| compound | space group | system | functional | remark | result | experiment |
|---|---|---|---|---|---|---|
| C2H3P | Cmc21 | at a pressure of 4.5 GPa | r2SCAN+D3(BJ) | without LO-TO splitting | highest zone-center phonon 3047 cm-1 | - |
| V2Ti2C3N | R-3m | - | PBEsol | - | formation energy -1.00 eV/atom | - |
| In9AgNi5 | P31m | - | r2SCAN | - | volume 18.3 Å³/atom | - |
| SiCl2F3I | Cmce | - | r2SCAN+rVV10 | - | formation energy -2.01 eV/atom | - |
| Mn3BeTe4 | P-4m2 | keeping the BeZn3Te4 lattice | PBEsol | - | magnetic moment 1.77 μB/atom | - |
| La2Hf2O7 | C2/m | - | r2SCAN | - | lattice constant a 7.094 Å; lattice constant b 10.09 Å; lattice constant c 5.616 Å; density 6.283 g/cm³; mean distance to the nearest neighbour 2.040 Å; β of the conventional cell 100.8 ° | La2Hf2O7 (pyrochlore, Fd-3m): density 7.84 g/cm³ |
| GaCuBr4 | I-4 | - | r2SCAN | doubtful | hole mass (harmonic mean over directions) 2.654 m_e | - |
| AuKH3 | I4/mmm | - | WC | - | theoretical smallest direct gap 1.085 eV | - |
| FeLa2LiO6 | R-3 | (11-20) in-plane biaxial strain of -2% | MACE-MPA-0 (machine-learned potential) | not the ground state | volume 11.6 Å³/atom | - |
| C4H6N2S2Sn | Pmmn | at 2 GPa | HSE06+D3 | - | lattice constant a 7.425 Å; lattice constant b 9.206 Å; lattice constant c 5.474 Å; density 2.352 g/cm³; mean distance to the nearest neighbour 1.244 Å; shortest distance from S to its first shell of neighbours 1.592 Å | C4H6N2S2Sn (Pmmn): a = 7.769, b = 9.654, c = 5.569 Å (174 K, diffraction, on the paper's own axes) |
| CoAgSn6 | R-3 | - | LDA | - | bulk modulus 69 GPa | - |
| Ir3Ag2Co2 | Cm | (001) biaxial strain, ε∥ = +1.6%, ε⊥ = 0 | PBEsol | - | magnetic moment 0.61 μB/atom | - |
| PbLi2Dy | Fm-3m | keeping the DyPd2Pb lattice | LDA | - | magnetic moment 1.25 μB/atom | - |
| Mn2Na2NiO6 | R3 | keeping the NiAg2Mn2O6 lattice | r2SCAN | - | magnetic moment 0.18 μB/atom | - |
| Po2As2Se | R-3m | - | rev-vdW-DF2 | - | volume 27.9 Å³/atom | - |
| MnMgO2 | P21/m | +0.75% [100]/[010] shear strain | PBEsol | doubtful | electron effective mass 1.81 m_e | - |
| C8O4Te2 | Pnnm | - | r2SCAN+D3(BJ) | doubtful | lattice constant a 4.245 Å | - |
| Ni8Co4Fe | C2/m | at a pressure of 4 GPa | BEEF-vdW | - | magnetic moment 1.09 μB/atom | - |
| LiSrAs | P63/mmc | - | PBEsol | - | elastic constant C33 64.46 GPa; elastic constant C44 37.24 GPa; Poisson's ratio (Hill average) 0.175; longitudinal speed of sound in a polycrystal 4.723 km/s; transverse speed of sound in a polycrystal 2.966 km/s; elastic Debye temperature 341.2 K | - |
| Cu2SrSiSe4 | I222 | - | PBEsol | - | volume 22.5 Å³/atom | - |
| tantalum phosphide | I41md | (100) in-plane biaxial strain of +1.5% | MACE-MPA-0 (machine-learned potential) | - | energy relative to the unstrained cell 7.768 meV/atom; mean in-plane stress, positive in tension 5.213 GPa | - |
| Bi8O8Te3S | P4/mmm | - | SCAN+rVV10 | - | theoretical band gap 0.00 eV | - |
| Mg5Zn2Se3Te4 | R3m | - | LMBJ | - | theoretical smallest direct gap 2.539 eV | - |
| tungsten diselenide | P-6m2 | - | DD-RSH-CAM | - | theoretical band gap 1.65 eV | WSe2 (P63/mmc): band gap 1.35 eV (295 K, optical absorption and photoresponse) |
| Hf3O5 | C2/c | - | MACE-MPA-0 (machine-learned potential) | - | lowest optical phonon at the zone centre (negative if imaginary) -132.0 cm⁻¹ | - |
| GaCdAg6 | P4/mmm | - | HSE06 | - | formation energy -0.04 eV/atom | - |
| Mn2Mg2S3Se | Cm | uniaxial strain ε = +3% along [001] | MS2 | - | theoretical band gap 1.95 eV | - |
| PbSrGe2O6 | Fm-3m | - | rVV10 | - | volume 11.9 Å³/atom | - |
| FeCaSrRaSe6 | F-43m | - | PBEsol | - | lowest optical phonon at the zone centre (negative if imaginary) -42.18 cm⁻¹ | - |
| MnGa2Al6 | P-6 | - | HSE06 | doubtful: it includes the strain energy of another functional's geometry | energy relative to the P-62m order with 0% unlike pairs 69.39 meV/atom | - |
| gallane | R-3c | at a pressure of 10 GPa | r2SCAN | - | volume 7.2 Å³/atom | - |
| chalcopyrite silver aluminum sulfide | - | - | r2SCAN | - | volume 21.2 Å³/atom | volume 20.80 Å³/atom (diffraction) |